As measured, BrCrS (Pmmn) has an ordered moment of 3.09 μB (for Cr, at 1.8 K, by neutron diffraction, on a powder).
Task: estimate the r2SCAN+rVV10 result for BrCrS (space group Pmmn) (on the lattice of CrSCl).
Answer: max. atomic spin moment m$_s$ 3.020 μB

Task: estimate the HSE06 result for Ag2CoI4 (space group P-42m) (spins parallel).
Answer: max. atomic spin moment m$_s$ 2.618 μB

Task: estimate the HSE06 result for Mn$_2$Se$_6$Ti (space group P-3m1) (at 2 GPa).
Answer: max. atomic spin moment m$_s$ 3.687 μB

Task: estimate the PBEsol+SOC result for CuO$_6$PbPt$_2$ (space group Cmmm) (on the lattice of PbPdPt2O6).
Answer: max. atomic spin moment m$_s$ 0.256 μB and maximum absolute local orbital moment 0.031 μB

Task: estimate the r²SCAN result for MgCrF5 (space group C2/c) (spins up-up-down-down).
Answer: max. atomic spin moment m$_s$ 2.731 μB

Task: estimate the HSE06 result for F$_6$Mn$_2$Pb (space group P-31m) (spins alternating (11-20) planes).
Answer: max. atomic spin moment m$_s$ 4.641 μB

Task: estimate the r2SCAN+SOC result for ScCoC (space group P42/mmc) (spins ferromagnetic) (remark: doubtful).
Answer: max. atomic spin moment m$_s$ 1.019 μB

Task: estimate the HSE06 result for GdO$_4$V (space group I4$_1$/amd) (-0.8% uniaxial strain along [001]).
Answer: max. atomic spin moment m$_s$ 6.843 μB